According to DFT (PBEsol), AgSbOS in P3m1, No. 156 has a calculated smallest direct gap of 1.464 eV.
At the DFT (PBE) level, SnGe$_{3}$Se$_{3}$Te in Pm, No. 6 (+1.8% shear, axes [100] and [010]) shows a calculated smallest direct gap of 0.484 eV.
As measured, unstrained LaAlO3 (R-3c) has a band gap of 5.6 eV (single crystal, optical measurement). At the DFT (PBEsol) level, cubic LAO (+1.5% equibiaxial strain in (001), other strain components zero) shows a calculated smallest direct gap of 3.402 eV.
At the SCAN level, TiSi$_{2}$O$_{6}$ in C222, No. 21 (cell parameters taken from SnSi$_{2}$O$_{6}$) shows a calculated smallest direct gap of 4.604 eV.
Experiment gives unstrained BaZr0.5Sn0.5O3 (alloy, Pm-3m) a band gap of 4.2 eV (UV-vis diffuse reflectance at room temperature). At the DFT (PBE) level, Ba2ZrSnO6 in Fm-3m (+1% biaxial strain in the (001) plane) shows a calculated smallest direct gap of 3.590 eV.
As measured, unstrained GaN (zincblende, F-43m) has a band gap of 3.3 eV (0 K, direct). At the GW (G₀W₀@PBE) level, zinc-blende GaN in F-43m (-2.4% biaxial strain in the (110) plane) shows a calculated smallest direct gap of 3.026 eV.
According to DFT (r2SCAN), TiHfZn$_{2}$O$_{6}$ in C2/m, No. 12 has a calculated smallest direct gap of 2.877 eV.
When PbSe (rocksalt, Fm-3m) is measured, the smallest direct gap is 0.29 eV (300 K, direct). According to DFT (PBE), PbSe (lead(II) selenide) in P6$_{3}$/mmc, No. 194 has a calculated smallest direct gap of 1.185 eV.
In experiments on unstrained Te (P3121), the band gap is 0.34 eV (direct). At the PBE+D3 level, tellurium-I (+2% axial strain in the [1$\bar{1}$00] direction) (remark: doubtful: the gap is so narrow that the bands may be crossed or inverted) shows a calculated smallest direct gap of 0.148 eV.
At the HSE06@PBE level, Al2InN3 in P-3m1 (+2% biaxial strain in the (0001) plane) shows a calculated smallest direct gap of 3.454 eV.
According to GFN1-xTB (tight binding), B2NP in Cmm2 (at 2 GPa) has a calculated smallest direct gap of 1.102 eV.
According to r²SCAN+D3(BJ), a sheet of In2TeSe has a calculated smallest direct gap of 1.966 eV.